pyrite-type CdS2 in Pa-3 (+2% uniaxial strain along [111]) was studied in r2SCAN meta-GGA, where its theoretical smallest direct gap equals 1.776 eV.

Within DFT-LDA, monoclinic Hf4S7Se in Pm is found to have a theoretical smallest direct gap of 0.645 eV.

Within PBE+D3(BJ), hexagonal Ga2TeSe in P6_3mc is found to have a theoretical smallest direct gap of 0.343 eV. Experimentally, GaTe0.5Se0.5 (alloy, monoclinic, C2/m) has a band gap of 1.8 eV (nanostructure, photoluminescence).

tetragonal BaCaOSe in P4/mmm was studied in HSE06@PBE, where its theoretical smallest direct gap equals 3.253 eV.

monoclinic ZrSe2 in P2_1/c was studied in GFN1-xTB (tight binding), where its theoretical smallest direct gap equals 0.576 eV. Experimentally, ZrSe2 (P-3m1) has a smallest direct gap of 1.61 eV.

hexagonal ScN in P6_3mc (using the GaN cell parameters) was studied in WC, where its theoretical smallest direct gap equals 2.957 eV. In the lab, unstrained ScN (rock-salt, Fm-3m) shows a smallest direct gap of 2.1 eV.

vacancy-ordered double perovskite Cs2SnCl6 in Fm-3m (biaxially strained by +1% in the (001) plane) was studied in PBE0@PBE, where its theoretical smallest direct gap equals 4.720 eV. In experiments on unstrained Cs2SnCl6 (Fm-3m), the optical gap is 4.53 eV (powder, diffuse reflectance).

Within DFT (PBE), zinc-blende CdTe in F-43m (-1% biaxial strain in the (111) plane) is found to have a theoretical smallest direct gap of 0.586 eV. Experimentally, unstrained CdTe (β, F-43m) has a band gap of 1.44 eV (300 K).

trigonal HfPtS4 in P3m1 was studied in HSE06 hybrid DFT, where its theoretical smallest direct gap equals 2.298 eV.

cubic Li2O in Fm-3m (at 4.5 gigapascals) was studied in HSE06@PBE, where its theoretical smallest direct gap equals 7.523 eV.

Within PBE0@PBE, zinc-blende AlAs in F-43m (-4.5% (001) biaxial strain, out-of-plane dimension fixed) is found to have a theoretical smallest direct gap of 3.916 eV. Experimentally, unstrained AlAs (F-43m) has a smallest direct gap of 3.0 eV (298 K).

Within DFT (PBE), orthorhombic Ga3AlAs4 in Pmm2 (biaxially strained by +2% in the (100) plane) is found to have a theoretical smallest direct gap of 0.175 eV. When Ga0.75Al0.25As (alloy, F-43m) is measured, the band gap is 1.81 eV (film, 300 K, direct, reflectivity).

Within HSEsol, valentinite (Sb2O3) is found to have a theoretical smallest direct gap of 2.858 eV. When it is measured, the optical gap is 3.3 eV (orthorhombic).

Within HSE06@PBE, β-GaS (uniaxial strain ε = +1.5% along [1-100]) is found to have a theoretical smallest direct gap of 2.401 eV. When unstrained GaS (P63/mmc) is measured, the smallest direct gap is 3.05 eV.

monoclinic GeTiO4 in P2_1 was studied in DFT-LDA (remark: doubtful), where its theoretical smallest direct gap equals 4.342 eV.

Within HSEsol, tetragonal Ga4AlAs5 in I-4m2 is found to have a theoretical smallest direct gap of 1.187 eV. As measured, Al0.2Ga0.8As (alloy, F-43m) has a band gap of 1.76 eV (film, low temperature, -400 mV bias, photocurrent onset).

cubic CsKPtF6 in F-43m was studied in B3LYP, where its theoretical smallest direct gap equals 5.114 eV.

Within HSE06 hybrid DFT, Cu3AsS4 in Pmn21 (+1.5% biaxial strain in the (001) plane, other dimensions held) is found to have a theoretical smallest direct gap of 0.574 eV. Measurements on unstrained Cu3AsS4 (Pmn21) find a smallest direct gap of 1.44 eV (optical and photocurrent spectra).

Within DFT (PBEsol), 4H-SiC in P63mc (+3% uniaxial strain along [0001], other dimensions held) is found to have a theoretical smallest direct gap of 3.124 eV. Experimentally, unstrained SiC (3C, F-43m) has a smallest direct gap of 6.0 eV (298 K).

orthorhombic Ge2TeSe in Pmc2_1 was studied in GW (G₀W₀@PBE), where its theoretical smallest direct gap equals 0.612 eV.

Within GW (G₀W₀@PBE), MgO in Fm-3m is found to have a theoretical smallest direct gap of 7.223 eV. As measured, MgO (Fm-3m) has a band gap of 7.8 eV (direct).

Within DFT (PBEsol), a sheet of CdI2 is found to have a theoretical smallest direct gap of 2.648 eV.

Within GW (G₀W₀@PBE), trigonal B2NP in P3m1 is found to have a theoretical smallest direct gap of 1.833 eV.

Within HSE06 hybrid DFT, trigonal ScInGa2O6 in P-3m1 (biaxially strained by -1% in the (10-10) plane) is found to have a theoretical smallest direct gap of 4.062 eV.

tetragonal RbAgSe in I4/mmm was studied in HSE06 hybrid DFT, where its theoretical smallest direct gap equals 2.694 eV.

Within HSE06@PBE, triclinic AgHZnP2O7 in P-1 is found to have a theoretical smallest direct gap of 4.571 eV.

Within DFT (PBEsol), hexagonal LiO in P6_3/mmc (biaxially strained by +0.75% in the (0001) plane) is found to have a theoretical smallest direct gap of 2.152 eV. Experimentally, unstrained LiO (P63/mmc) has an optical gap of 3.0 eV (powder, 295 K, UV/Vis diffuse reflectance).

Within DFT-LDA, tetragonal InGa3Al2N6 in P-4m2 (biaxially strained by -2.25% in the (110) plane) is found to have a theoretical smallest direct gap of 1.593 eV.

trigonal Lu2O2S in P-3m1 (using the La2O2S cell parameters) was studied in DFT (PBE), where its theoretical smallest direct gap equals 1.928 eV.

Within SCAN, rhombohedral LaScB2Se6 in R-3 (using the LaScB2S6 cell parameters) is found to have a theoretical smallest direct gap of 2.054 eV.

cubic perovskite PbHfO3 (at 5 gigapascals) was studied in revPBE, where its theoretical smallest direct gap equals 2.539 eV. As measured, PbHfO3 (perovskite, Pbam) at ambient pressure has a band gap of 3.4 eV (optical measurement).

anatase-type ZrO2 was studied in HSE06@PBE, where its theoretical smallest direct gap equals 6.059 eV. As measured, ZrO2 (monoclinic, P21/c) has a smallest direct gap of 5.3 eV (electron energy loss spectroscopy).